Computed values

L12 NbIr3, Sb dopant on an Ir site, 1 in every 24 substituted by DFT (r2SCAN) -> density of states within about 0.4 eV of the Fermi energy 0.377 states/eV per atom
Pd7Cu4Ga(10-10) slab in P-3m1, 11.0 Å slab by HISS -> theoretical bandgap energy 0.00 eV
Ta2Au in Fmmm, (010) surface, 10.6 Å film by hybrid DFT (HSE06) -> electron work function 4.52 eV
MnWN2 in P63/mmc, Sb substituting for W, 1 in 8 by DFT (PBEsol) (remark: doubtful) -> substitution energy 5.79 eV
Ba2MgSO6 in Fm-3m, (110) surface, 11.0 Å film by optB88-vdW -> electron affinity 3.52 eV
Ca3InO in Pm-3m by SevenNet-0 (machine-learned potential) -> shear modulus (VRH average) 30.18 GPa, Young's modulus (Voigt–Reuss–Hill average) 75.75 GPa, stiffness matrix element C11 82.44 GPa, stiffness matrix element C12 36.04 GPa, stiffness matrix element C44 35.99 GPa, Poisson's ratio (Voigt–Reuss–Hill average) 0.255
ScCl (scandium monochloride) in R-3m, nanosheet, 1-layer by r2SCAN+D3(BJ) -> mean nearest-neighbour distance 2.572 angstrom, vertical distance between the top and bottom atoms 5.723 angstrom, a 3.501 angstrom
Pt6AuGa in P4/mmm by DFT (r2SCAN) -> a 3.948 angstrom, unit-cell parameter c 7.886 angstrom
Al8PAs3Sb4 in Pm, neutral vacant Sb site (site 4 of 4), calculated in a cell of 32 atoms by HSEsol (remark: doubtful) -> total magnetic moment per cell 0.000 μ_B, maximum site-projected spin moment 0.000 μ_B
La2NBi(100) slab in P4/nmm, 4.8 Å slab by hybrid DFT (HSE06) -> theoretical E_g^dir 1.112 eV
Ti5NbAl6 in Immm, neutral O interstitial defect, 36 atoms per supercell, pure elements as reference by hybrid DFT (HSE06) (remark: doubtful: it includes the strain energy of another functional's geometry) -> E_form -3.33 eV
BaCu2O4 in I41/a, neutral vacant Ba site, calculated in a cell of 28 atoms by DFT (r2SCAN) -> total magnetic moment per cell 1.999 μ_B, maximum site-projected spin moment 0.181 μ_B
LiAgC2(11-20) slab in P-6m2, 3.8 Å slab by DFT (PBEsol) -> surface energy σ 0.27 J/m^2
K4OBr2 in I4/mmm by DFT (r2SCAN) -> average volume per atom 31.2 Å^3/atom; vs experiment: volume 31.25 Å³/atom (diffraction)
SnPt3S4Se4 in Cm, neutral vacant Se site (site 4 of 4), 36 atoms per supercell, pure elements as reference by TM (remark: doubtful: it includes the strain energy of another functional's geometry) -> E_form 2.61 eV
Fe4CoSi in P4/mmm by r2SCAN+rVV10 -> ΔH_f -0.16 eV atom⁻¹